When orthorhombic FeSi2 is calculated with rev-vdW-DF2, the formation energy from the elements is -0.44 eV/atom. As measured, it has a formation enthalpy of -18.6 kcal/mol (298 K). When columbite-type NiNb2O6 is calculated with LAK, the lattice parameter a is 14.160 Å, the b-axis lattice constant is 5.762 Å and the lattice parameter c is 5.058 Å. In experiments on it, a = 14.023, b = 5.677, c = 5.018 Å (columbite, orthorhombic, 300 K, Pbcn setting, powder XRD, on the paper's own axes). When zircon-type ScPO4 is calculated with r²SCAN (remark: the highest polar mode's), the transverse optical phonon frequency at the Γ point is 1072 1/cm. We ran MS2 on Co3Sn2S2 (space group R-3m) and found that its lattice parameter a is 5.359 Å and its lattice parameter c is 13.108 Å. In experiments on Co3Sn2S2 (R-3m), a = 5.359, c = 13.115 Å (rhombohedral shandite-type, 10 K, hexagonal setting, neutron powder diffraction). We ran revTPSS on hcp Er and found that its lattice parameter a is 3.531 Å and its lattice parameter c is 5.484 Å. Experimentally, it has a = 3.56, c = 5.59 Å (hexagonal). We ran r2SCAN+rVV10, Reuss's bound at 300 K on tetragonal CsPb2Br5 (space group I4/mcm) and found that its incompressibility is 13 GPa. Measurements on it find a bulk modulus of 11.5 GPa (tetragonal layered, high-pressure diffraction). When Rh is calculated with LDA, the elastic stiffness c33 is 500 GPa, the elastic stiffness c44 is 220 GPa and the elastic stiffness c66 is 220 GPa. Experimentally, it has a C44 of 184 GPa (fcc, 300 K). When brucite Mg(OH)2 (space group #164) is calculated with r²SCAN, the average volume per atom is 8.0 Å3/atom. Experiment gives it a volume of 8.20 Å³/atom (diffraction). When K2EuSiSe5 (space group #14) is calculated with r2SCANh, the average volume per atom is 28.8 Å3/atom. Measurements on K2EuSiSe5 (P21/c) find a volume of 28.44 Å³/atom (171 K, diffraction). When Ba2BiInSe5 (space group #36) is calculated with MS2, the lattice parameter a is 4.330 Å, the b-axis lattice constant is 19.232 Å and the lattice parameter c is 13.222 Å. Experiment gives it a = 4.328, b = 19.117, c = 13.181 Å (293 K, diffraction, on the paper's own axes). We ran PBE on marcasite-type OsP2 and found that its average volume per atom is 14.9 Å3/atom. As measured, OsP2 (Pnnm) has a volume of 14.45 Å³/atom (120 K, diffraction). When BaFeF4 (space group #36) is calculated with PBE, the formation energy from the elements is -2.90 eV/atom. We ran vdW-DF2 on L21 Ni2HfAl and found that its spin contribution to the Ni magnetic moment is 0.00 μ_B. We ran revPBE on GdMnO3 (space group #62) and found that its average volume per atom is 12.2 Å3/atom. As measured, it has a volume of 11.59 Å³/atom (diffraction). When spinel CdFe2O4 is calculated with vdW-DF-cx, the average volume per atom is 11.7 Å3/atom. When perovskite SmScO3 is calculated with r²SCAN, the incompressibility is 177 GPa. We ran r²SCAN on Nb2CAs MAX phase and found that its lattice parameter a is 3.343 Å and its lattice parameter c is 11.882 Å. When it is measured, a = 3.31, c = 11.9 Å (MAX phase). When CaNb2O6 (space group #60) is calculated with MACE-MPA-0 (a learned potential that was trained on PBE), at its own relaxed structure and not DFT's, the formation energy from the elements is -2.72 eV/atom. As measured, it has a formation enthalpy of -2664 kJ/mol (powder, 298.15 K). We ran revTPSS on CeSi (space group Pnma) and found that its lattice parameter a is 8.111 Å, its b-axis lattice constant is 3.857 Å and its lattice parameter c is 5.814 Å. Measurements on it find a = 8.3, b = 3.955, c = 5.952 Å (diffraction, on the paper's own axes). When alpha-KYbW2O8 is calculated with optB88-vdW, the lattice parameter a is 10.707 Å, the b-axis lattice constant is 10.340 Å, the lattice parameter c is 7.522 Å and the unit-cell angle β is 130.77 °. We ran r2SCAN0 on scheelite-type KIO4 and found that its lattice parameter a is 5.723 Å and its lattice parameter c is 12.348 Å. As measured, it has a = 5.75, c = 12.63 Å (tetragonal). When MnPSe3 (space group #148) (geometry optimized at the r²SCAN+rVV10 level) is calculated with PBEsol with its own U and V, the spin contribution to the Mn magnetic moment is 4.53 μ_B. Measurements on it find an ordered moment of 3.6 μB (for Mn, 1.5 K, neutron powder diffraction). When Cu2MnAl Heusler alloy (space group Fm-3m) is calculated with r2SCAN0, the spin contribution to the Mn magnetic moment is 4.26 μ_B. As measured, Cu2MnAl (Fm-3m) has an ordered moment of 4 μB (Heusler, for Mn). When ZnWO4 (space group P2/c) is calculated with HSE06+D3, the average volume per atom is 10.8 Å3/atom. In the lab, it shows a volume of 11.03 Å³/atom (diffraction). We ran r²SCAN on Tl2Hg3Se4 (space group C2/c) and found that its formation energy from the elements is -0.35 eV/atom. We ran HSE06 on InP and found that its transverse optical phonon frequency at the Γ point is 300 1/cm. When InP (F-43m) is measured, the zone-centre TO phonon is 304 cm⁻¹ (300 K, Raman). When vysotskite (PdS) is calculated with PBEsol, the average volume per atom is 16.9 Å3/atom. Experimentally, it has a volume of 17.08 Å³/atom (diffraction). We ran DD-RSH-CAM on α-Dy2S3 (at the r²SCAN equilibrium geometry) (remark: 4f levels left out) and found that its calculated VBM–CBM gap is 1.66 eV. As measured, it has a band gap of 1.77 eV (orthorhombic). When monoclinic CaSi2O5 is calculated with revTPSS, the formation energy from the elements is -2.94 eV/atom. Experiment gives CaSi2O5 (P-1) a formation enthalpy of -2483 kJ/mol (by high-temperature oxide melt calorimetry). We ran BLYP on BaZnF4 (space group #36) and found that its static dielectric constant is 14.5. When SmPd2Al3 (space group #191) is calculated with vdW-DF-cx, the average volume per atom is 17.6 Å3/atom. When it is measured, the volume is 17.76 Å³/atom (diffraction). When Cr23C6 (space group #225) is calculated with PBE+D3, the formation energy from the elements is -0.10 eV/atom. As measured, it has a formation enthalpy of -87.2 kcal/mol (298 K).